{"compound": "Hf1 O4 Sn1", "space_group": "P4̄m2, no. 115", "method": "PBE0@PBE", "calculated band gap [eV]": 3.88}
{"compound": "Al5P3Sb2", "space_group": "R3m", "method": "PBE+D3(BJ)", "calculated band gap [eV]": 0.46}
{"compound": "O6 Pb1 Sr2 Ti1", "space_group": "P4/mmm, no. 123", "system": "at 3 GPa", "method": "revPBE", "calculated band gap [eV]": 0.39}
{"compound": "Ge1 O8 Si3", "space_group": "C2, no. 5", "method": "HSE06@PBE", "calculated band gap [eV]": 6.74}
{"compound": "Mo1 Se4 W1", "space_group": "C2/m, no. 12", "system": "-4.5% uniaxial strain along [010], other dimensions held", "method": "optB88-vdW", "calculated band gap [eV]": 0.82, "experiment": "Mo0.5W0.5Se2 (monolayer, P63/mmc): optical gap = 1.57 eV (monolayer, 300 K, photoluminescence)"}
{"compound": "Bi2 Pd2 Sr1 Zr1", "space_group": "R3m, no. 160", "system": "+0.5% uniaxial strain along [1-100]", "method": "LAK", "calculated band gap [eV]": 0.18}
{"compound": "tetragonal PTO", "system": "+1.5% uniaxial strain along [100]", "method": "GW (G₀W₀@PBEsol)", "calculated band gap [eV]": 3.86}
{"compound": "ScGa2AlN4", "space_group": "P-42m", "system": "+0.5% biaxial strain in the (001) plane", "method": "DFT-PBE", "calculated band gap [eV]": 2.67}
{"compound": "F4 Mg1 Zn1", "space_group": "P4̄2₁m, no. 113", "system": "+3% biaxial strain in the (001) plane", "method": "PBE0@PBE", "calculated band gap [eV]": 7.92}
{"compound": "rock-salt rubidium fluoride", "method": "DFT-PBEsol", "calculated band gap [eV]": 5.56, "experiment": "optical gap = 9.5 eV (lowest absorption peak)"}
{"compound": "indium(III) fluoride", "space_group": "R3̄c, no. 167", "method": "DFT-PBEsol", "calculated band gap [eV]": 4.11, "experiment": "band gap = 8.2 eV"}
{"compound": "sodium ferrite", "space_group": "P4₁2₁2, no. 92", "system": "started as P41212", "method": "SCAN", "remark": "not the ground state", "calculated band gap [eV]": 1.10}
{"compound": "Zn2SeTe", "space_group": "R3m", "method": "DFT-PBEsol", "calculated band gap [eV]": 0.41, "experiment": "ZnSe0.5Te0.5 (alloy, F-43m): band gap = 2.3 eV"}
{"compound": "SnSi5C6", "space_group": "P3m1", "system": "+0.75% biaxial strain in the (10-10) plane", "method": "GFN1-xTB (tight binding)", "calculated band gap [eV]": 1.78}
{"compound": "Cu2Se", "space_group": "Fm-3m", "system": "on the lattice of Cu2S", "method": "DFT-PBEsol", "calculated band gap [eV]": 0.00, "experiment": "unstrained Cu2Se (cubic, Fm-3m): band gap = 1.4 eV (indirect)"}
{"compound": "Ba2 Bi1 O6 Sb1", "space_group": "C2/m, no. 12", "method": "HSE06@PBE", "remark": "doubtful: the step to a band edge, which was taken from another method's bands, may not hold here", "calculated band gap [eV]": 2.92}